[r2SCAN] tetragonal barium yttrium tantalate, partner: Ag(111): work of adhesion at the interface with Ag(111) calculated with the r2SCAN functional = 0.39 J m-2, adhesion-to-cohesion ratio for contact with silver (111) at the r²SCAN level = 0.22
[r2SCAN+rVV10 with HSE06 band edges] cubic gallium phosphide (110) on top of tetragonal CuBSe2(101): valence band offset of GaP with respect to CuBSe2 = -0.472 eV, conduction band offset of GaP with respect to CuBSe2 = -0.604 eV
[r2SCAN+rVV10 with HSE06 band edges] cubic sodium chloride (100) on top of rhombohedral strontium nitride iodide (10-11): valence band offset of NaCl with respect to Sr2NI = -3.94 eV, conduction band offset of NaCl with respect to Sr2NI = -0.0587 eV
[r2SCAN] FeSb2 (Pnnm): average volume per atom = 21.1 Å3/atom [experiment: volume = 20.32 Å³/atom (diffraction)]
[HSE06 with r2SCAN's spin-orbit shift] tellurium dioxide/bismuth tellurochloride vdW heterojunction: calculated band gap of BiTeCl = 1.54 eV, calculated band gap of TeO2 = 3.67 eV
[r2SCAN+rVV10] hexagonal cobalt(0001)/cubic tantalum carbide (100) interface: interfacial work of separation = 3.20 J m-2, shortest nearest-neighbor distance across the interface = 2.12 angstrom, CPD = 1.35 eV
[r2SCAN+rVV10] sodium(110)/Sn-terminated 211 MAX-type zirconium tin carbide (0001) interface: interfacial work of separation = 1.65 J m-2, effective work of adhesion min(W_sep, 2γ_metal) = 0.526 J m-2, contact angle θ = 0 °, metal–substrate distance = 2.53 angstrom
[r2SCAN+rVV10] cubic SrHg(110)/cubic strontium fluoride (110) interface, lattice match 2: shortest nearest-neighbor distance across the interface = 2.46 angstrom, interfacial dipole shift = 2.17 eV
[r2SCAN+rVV10 with HSE06 band edges] cubic indium arsenide (110) on top of cubic beryllium selenide (110): valence band offset of InAs with respect to BeSe = 1.24 eV, conduction band offset of InAs with respect to BeSe = -1.81 eV
[r2SCAN+rVV10 with HSE06 band edges] Fm-3m NaI(100) on I4/mmm Ca2ZnN2(001): valence band offset of NaI with respect to Ca2ZnN2 = -3.35 eV, conduction band offset of NaI with respect to Ca2ZnN2 = -0.485 eV
[r2SCAN+rVV10 with HSE06 band edges] cubic gallium phosphide (110) on top of β-TeO3(01-12): valence band offset of GaP with respect to TeO3 = 2.44 eV, conduction band offset of GaP with respect to TeO3 = 1.51 eV
[r2SCAN+rVV10] hexagonal molybdenum disulfide (0001)/hexagonal beryllium oxide (0001)A interface: interfacial work of separation = 0.397 J m-2, shortest nearest-neighbor distance across the interface = 3.03 angstrom, interfacial dipole shift = -0.0406 eV
[r2SCAN+rVV10] dicalcium nitride–WSSe monolayer (Se side down) interface: ideal work of separation (unrelaxed) = 0.964 J m-2, interlayer spacing at the contact = 2.75 angstrom, work function Φ of the contact = 3.56 eV, VL shift on addition of the two-dimensional layer = 0.922 eV
[r2SCAN with HSE06 band edges] antimony on an aluminum phosphide (001) substrate (remark: this method failed a lab check: a barrier's change between two contacts on one III–V crystal; this method failed a lab check: a barrier's change between two nitrides or other such compounds on Si or Ge): Schottky barrier Φ_n = 0.644 eV, Schottky barrier Φ_p = 1.61 eV
[r2SCAN+rVV10] dicalcium nitride–WSi2N4 monolayer interface: ideal work of separation (unrelaxed) = 0.662 J m-2, interlayer spacing at the contact = 2.54 angstrom, work function Φ of the contact = 3.65 eV, VL shift on addition of the two-dimensional layer = -0.852 eV
[r2SCAN+rVV10] tetragonal iron platinum (100)/rhombohedral lanthanum aluminate (10-14) interface (remark: this method failed a lab check: work of separation): interfacial work of separation = 1.64 J m-2
[r2SCAN+rVV10] fcc aluminum(110)/orthorhombic cesium lead bromide (010) interface: shortest nearest-neighbor distance across the interface = 2.47 angstrom, interfacial dipole shift = -0.607 eV
[r2SCAN] Co1 Ge2 Zr6 (P-62m): formation enthalpy = -0.56 eV atom⁻¹
[r2SCAN] Ba1 Eu1 Fe2 O5 (P4/mmm): formation enthalpy = -2.42 eV atom⁻¹
[HSE06+SOC] junction between Cd0.75Zn0.25Se and MgTe0.5Se0.5 on Cd0.75Zn0.25Se(001): conduction band offset of MgTe0.5Se0.5 with respect to Cd0.75Zn0.25Se = 1.33 eV, calculated band gap of Cd0.75Zn0.25Se = 1.54 eV, calculated band gap of MgTe0.5Se0.5 = 2.73 eV
[r2SCAN+rVV10 with HSE06 band edges] cubic sodium chloride (100) on top of orthorhombic zinc monoantimonide (100): valence band offset of NaCl with respect to ZnSb = -2.89 eV, conduction band offset of NaCl with respect to ZnSb = 3.13 eV
[r2SCAN+rVV10] R-3m Sr3V2O8(0001) on Immm RbO(011): interfacial work of separation = 0.681 J m-2, shortest nearest-neighbor distance across the interface = 2.40 angstrom, interfacial dipole shift = 0.555 eV
[r2SCAN+rVV10] P63/mmc Ti(10-11) on P4mm BaTiO3(100) (remark: this method failed a lab check: work of separation): interfacial work of separation = 3.33 J m-2
[r2SCAN+rVV10] cubic trimolybdenum silicide (111)/trigonal CaZn2P2(0001) interface: shortest nearest-neighbor distance across the interface = 2.47 angstrom, interfacial dipole shift = -0.118 eV